Computed values

formula, space group, case, observed, method, volume [Å3/atom]
InLiCs2Cl6, #225, at 1 GPa, InLiCs2Cl6 (R-3m) at ambient pressure: volume = 28.02 Å³/atom (diffraction), PBEsol, 26